Calculated properties

DFT (r2SCAN) predicts that orthorhombic TiFeBN (Cmcm) has a total magnetic moment per atom of 0.42 μ_B/atom.
r2SCANh gives cubic Sr2SnSiO6 (Fm-3m) a heat of formation of -2.75 eV/atom.
DFT (PBE) gives hexagonal MnCoSn (P6_3/mmc) a maximum local moment m_max of 3.16 μ_B, a magnetization of 0.97 T, an abs((N_↑ − N_↓)/(N_↑ + N_↓)) at E_F of 19 % and a ferromagnetic stabilization energy relative to the lowest competing magnetic order of 4 meV per magnetic atom. In the lab, it shows a saturation moment per atom of 0.7 μB (Ni2In type).
DFT (r2SCAN) gives tetragonal Mn6Ru2Ag (I4/mmm) an atomic volume of 14.4 A^3/atom.
DFT (r2SCAN) predicts that orthorhombic Rb2CuCl4 (rubidium tetrachlorocuprate(II)) (Cmce) has an atomic volume of 28.6 A^3/atom. When it is measured, the volume is 28.70 Å³/atom (diffraction).
DFT (r2SCAN) predicts that NiAs-type CuSn has a heat of formation of 0.01 eV/atom.
DFT (r2SCAN) predicts that monoclinic NaHf2VF11 (C2/m) has a total magnetic moment per atom of 0.00 μ_B/atom.
DFT (r2SCAN) gives double perovskite Cs2NaInF6 a total magnetic moment per atom of 0.00 μ_B/atom.
r2SCAN+rVV10 predicts that Mg2CdAs2 (Cm) has a bulk elastic modulus of 61 GPa.
hybrid DFT (HSE06) predicts that alpha-strontium monouranate has a calculated VBM–CBM gap of 3.55 eV.
DFT (r2SCAN) predicts that tetragonal Sc3UN4 (I4/mmm) has a calculated VBM–CBM gap of 0.00 eV.
r2SCAN+U fit to orders predicts that rhombohedral MoF3 (molybdenum(III) fluoride) (R-3c) (transition: Néel) has a Curie–Weiss temperature Θ_CW from exchange parameters fitted to magnetic orderings of -52 K, a magnon bandwidth W from a fit to the energies of magnetic configurations of 10 meV and a spin-wave speed c from a spin model fitted to the energies of magnetic orderings of 3.6 km s⁻¹.